Task: estimate the r2SCAN result for Sc6As2PSe3 in C2/m.
Answer: average volume per atom 20.1 Å³ per atom

Q: What does WC give for Mg6ZnO7 in R-3m?
A: The average volume per atom is 9.5 Å³ per atom.

Task: estimate the r2SCAN result for Ta2Ti2CN in Imm2.
Answer: average volume per atom 13.4 Å³ per atom

Task: estimate the BEEF-vdW result for Nb3Ru in C2/m.
Answer: average volume per atom 16.9 Å³ per atom

Task: estimate the rMS-RPBEl result for hexagonal diamond Si in P63/mmc (+0.75% biaxial strain in the (0001) plane).
Answer: average volume per atom 20.7 Å³ per atom
Measurements on unstrained Si (Fd-3m) find a volume of 20.02 Å³/atom (298 K, diffraction).

Q: What does r2SCAN give for NbMo2Cu in P4/mmm?
A: The average volume per atom is 15.2 Å³ per atom.

Q: What does TPSS give for zinc-blende InSb in F-43m (+1.5% biaxial strain in the (111) plane)?
A: The average volume per atom is 36.6 Å³ per atom.
As measured, unstrained InSb (F-43m) has a volume of 34.12 Å³/atom (diffraction).

Q: What does PBEsol+D3 give for NaS in C2/m?
A: The average volume per atom is 20.0 Å³ per atom.
In experiments on NaS (R-3m), the volume is 26.23 Å³/atom (diffraction).

Q: What does PBEsol give for B2 NiMn in Pm-3m (+4.5% uniaxial strain along [001])?
A: The average volume per atom is 11.8 Å³ per atom.
Experiment gives unstrained NiMn (Pm-3m) a volume of 13.23 Å³/atom (diffraction).

Q: What does r2SCAN give for RbKSe6 in C2/m?
A: The average volume per atom is 32.2 Å³ per atom.

Task: estimate the r2SCAN result for stannite Cu2CdSnSe4 in I-42m.
Answer: average volume per atom 24.6 Å³ per atom
Measurements on Cu2CdSnSe4 (I-42m) find a volume of 24.26 Å³/atom (diffraction).

Q: What does HSE06 give for MoRh3Al2 in P4/mmm?
A: The average volume per atom is 13.4 Å³ per atom.

Task: estimate the PBE0+SOC result for Ba2AgAuO4 in C2/m.
Answer: average volume per atom 17.9 Å³ per atom

Task: estimate the PBEsol result for Ti2Pt2S7Te in Cm.
Answer: average volume per atom 19.3 Å³ per atom

Task: estimate the PBEsol result for SnGe5 in P-4m2.
Answer: average volume per atom 24.7 Å³ per atom

Task: estimate the HSE06 result for GdAgGa2Al in I-4m2.
Answer: average volume per atom 19.4 Å³ per atom

Task: estimate the LDA result for MgHgZn2S4 in R3m (-1.2% biaxial strain in the (0001) plane).
Answer: average volume per atom 20.7 Å³ per atom

Q: What does r2SCAN+D4+SOC give for Mg3BiClI2 in Pm?
A: The average volume per atom is 36.5 Å³ per atom.

Task: estimate the vdW-DF3-opt2 result for Ti2TaVGe2 in P-4m2.
Answer: average volume per atom 15.8 Å³ per atom

Task: estimate the PET-OMat-S+D3(BJ) (machine-learned potential) result for NaBeP in P63/mmc.
Answer: average volume per atom 16.2 Å³ per atom

Q: What does bond-order (force field) give for zinc-blende CdTe in F-43m (+1% biaxial strain in the (110) plane)?
A: The average volume per atom is 34.5 Å³ per atom.
As measured, unstrained CdTe (F-43m) has a volume of 34.01 Å³/atom (diffraction).

Task: estimate the MACE-MPA-0 (machine-learned potential) result for Sb3Ga2As5 in R3m.
Answer: average volume per atom 30.2 Å³ per atom

Task: estimate the r2SCAN result for Ti3RuRh2 in P4/mmm.
Answer: average volume per atom 14.6 Å³ per atom

Q: What does r2SCAN give for HgPb2Sn2Te5 in Imm2?
A: The average volume per atom is 32.5 Å³ per atom.

Q: What does PBEsol give for SrZnInGe2 in Imm2?
A: The average volume per atom is 22.4 Å³ per atom.

Q: What does PBEsol give for SnSi7 in P-4m2 (+2.4% biaxial strain in the (001) plane)?
A: The average volume per atom is 22.2 Å³ per atom.

Q: What does r2SCAN give for Zr2TiNi in P4/mmm?
A: The average volume per atom is 18.1 Å³ per atom.

Q: What does PBEsol give for Sr3La4O9 in R3?
A: The average volume per atom is 18.2 Å³ per atom.

Q: What does r2SCAN give for NbAl in P4/nmm?
A: The average volume per atom is 17.3 Å³ per atom.

Q: What does PBEsol give for W4CuAl5 in P4/mmm?
A: The average volume per atom is 14.9 Å³ per atom.

Q: What does PBE0 give for NaAsH2 in Cm?
A: The average volume per atom is 16.9 Å³ per atom.

Task: estimate the HSE06 result for Cs2ThBr5I in I4mm.
Answer: average volume per atom 44.0 Å³ per atom